cubic strontium difluoride | r2SCAN0 | magnetization M: 0.00 μ_B/atom
cubic ScMgAg₂ in Fm3̄m, #225 | r2SCAN | density: 6.27 g/cm3 | E_hull (compound itself excluded from the hull): -23 meV/atom | crystal binding energy relative to isolated atoms: 3.13 eV/atom | Fermi-level density of states: 0.59 per eV per atom
hexagonal ZnMoN₂ in P6₃/mmc, #194 | r2SCANh | magnetization M: 0.00 μ_B/atom
Y12Cu5Sn in Immm | Meep, on r2SCAN | dense-line contrast of the mask: 94.6 % | mask's best-focus shift between two pitches: 12.3 nm
orthorhombic ZnSn₃O₇ in Pmn2₁, #31 | r2SCAN | density: 6.71 g/cm3 | E_hull (compound itself excluded from the hull): 13 meV/atom | crystal binding energy relative to isolated atoms: 4.64 eV/atom
tetragonal Li₃SnGe₂(001) surface in I4₁/a, #88 | r2SCAN+rVV10 | WF: 3.96 eV
hexagonal tungsten sulfide selenide in P6̄m2, #187, temperature: 300 | Boltzmann equation in r2SCAN+rVV10 | average lattice thermal conductivity at 300 K (r2SCAN+rVV10): 72.6 W/m·K | smallest principal value of the lattice thermal conductivity tensor at 300 K from the Boltzmann transport equation with r²SCAN: 1.56 W/m·K | max-to-min anisotropy ratio of the phonon thermal conductivity at 300 K from r²SCAN BTE calculations: 69.41 | mean relative phonon linewidth at 300 K (BTE, r2SCAN): 0.18 % | fraction of the phonon thermal conductivity carried by interband tunneling at 300 K (r2SCAN BTE): 0.02 %
delafossite CuGaO2 in R-3m | r2SCAN | incompressibility: 175 GPa [measured: bulk modulus = 202 GPa (delafossite, powder)]
LaBiTeO6 in P212121 | r2SCAN | ΔE_f: -2.00 eV/atom
rhombohedral Li₂Ni₉Ga₆Ge₂ in R3̄m, #166 | phonons alone in r2SCAN, at 300 K | electron mean free path λ at 300 K (r2SCAN): 10.2 nm
cubic VBO₄ in P4̄3n, #218 | r2SCAN | density: 1.98 g/cm3 | E_hull (compound itself excluded from the hull): 33 meV/atom | crystal binding energy relative to isolated atoms: 6.14 eV/atom
monoclinic BaLaThCu₃Sb₄ in Cc, #9 | r2SCAN+rVV10 | density: 8.05 g/cm3 | E_hull (compound itself excluded from the hull): 28 meV/atom | crystal binding energy relative to isolated atoms: 4.46 eV/atom
tetragonal Ti₈O₅N₃F₈ in P4/mmm, #123 | r2SCAN | minimum plasma energy ħω_p over all directions: 2.29 eV | maximum directional plasma frequency ω_p,max: 3.81 eV | ω_p,a: 3.81 eV | ω_p (E ∥ b): 3.81 eV | ħω_p,c: 2.29 eV | rms group velocity of electrons at the Fermi energy: 4.29 10⁵ m/s
NiBeB in Cmcm | a learned potential, on a structure that the potential relaxed and DFT didn't | MLIP-relaxed volume (no DFT relaxation): 8.04 A^3/atom | energy of formation ΔE_f from a machine-learned interatomic potential at the geometry optimized with that potential rather than DFT: -0.145 eV/atom | energy relative to competing phases from a machine-learning potential, on a geometry optimized with the potential but not with DFT: 172 meV/atom
tetragonal NiZnGa₄(102) surface in P4/mmm, #123, spin-restricted | PBEsol | WF: 4.24 eV
monoclinic NaCa₂BiTi₄O₁₂ in Pm, #6 | r2SCANh | high-frequency dielectric constant ε_∞: 5.02 | frequency of the softest optical mode at the Brillouin-zone center: 69 cm⁻¹ | highest optical phonon frequency for q → 0 including the nonanalytic term: 857 cm⁻¹
beta-Y2Si2O7 in C2/m, temperature: 300 | r2SCAN | κ_L along c at 300 K (r2SCAN-BTE): 8.29 W/m·K [measured: thermal conductivity = 6.3 W/(m K) (polycrystal, 295 K, steady-state thermoreflectance)]
orthorhombic GdTaO₃ in Amm2, #38 | HSE06 | calculated bandgap energy: 2.40 eV
orthorhombic CuPd₂O₃ in Cccm, #66 | r2SCAN+U | shear modulus μ: 42 GPa | E-modulus: 115 GPa
Mg2Si5O12 in I222 | r2SCAN, of the electrons alone, at long wavelengths | optical anisotropy Δn: 0.008 | refr. index: 1.503
SiO2 in C2/m | r2SCAN | density: 2.66 g/cm3 | E_hull (compound itself excluded from the hull): 311 meV/atom | crystal binding energy relative to isolated atoms: 6.16 eV/atom [measured: SiO2 (hexagonal): density = 2650 kg/m³ (298 K); SiO2 (quartz, P3121): cohesive energy = 1851 kJ/mol (0 K)]
InGa2P3 in Imm2 | r2SCAN | electronic contribution to the dielectric constant from r2SCAN: 9.48
ZrNbC2 in P4/nmm | anisotropic Eliashberg theory in PBEsol | superconducting critical temperature T_c (anisotropic Migdal–Eliashberg): 11.0 K
Bi2Te3-type indium sesquitelluride(0001) surface in R3̄m, #166 | r2SCAN+rVV10 | surface energy σ: 0.18 J/m²